Co2Al2PbSi (Imma) | rev-vdW-DF2 | volume 15.6 A^3/atom
Ni6Zn2C (Fm-3m) | DFT-LDA | volume 10.1 A^3/atom
PtNO2F6 (Cmmm), at 2 GPa | r²SCAN+D3(BJ) | volume 11.9 A^3/atom
ordered Mg0.75Zn0.25O (P-6m2, hexagonal), +1% axial strain in the [11-20] direction | GGA-PBEsol | volume 11.1 A^3/atom
CaMn2P2 (P-3m1), +1.5% uniaxial strain along [0001] | HSE (remark: doubtful) | volume 21.3 A^3/atom
ZrPd3 (I4/mmm, tetragonal) | r²SCAN+SOC | volume 16.1 A^3/atom [expt.: ZrPd3 (P63/mmc): volume 15.74 Å³/atom (diffraction)]
tetraarsenic triselenide (R-3m, rhombohedral) | r²SCAN+D4 | volume 23.1 A^3/atom
CuHg2InS4 (Cm) | HISS | volume 23.3 A^3/atom
Ti2Ga (P-62m, hexagonal) | GGA-PBEsol | volume 16.0 A^3/atom [expt.: Ti2Ga (P63/mmc): volume 16.15 Å³/atom (diffraction)]
Cu3Au-type ZrPt3, -0.75% biaxial strain parallel to (001) | GGA-PBEsol | volume 15.8 A^3/atom [expt.: unstrained ZrPt3 (Pm-3m): volume 15.88 Å³/atom (diffraction)]
Si3Ge2Sn (I-4m2, tetragonal), -3.6% axial strain in the [001] direction | r²SCAN | volume 22.7 A^3/atom
Ba2ZrNbO6 (Fm-3m, cubic) | SevenNet-0 (machine-learned potential) | volume 14.9 A^3/atom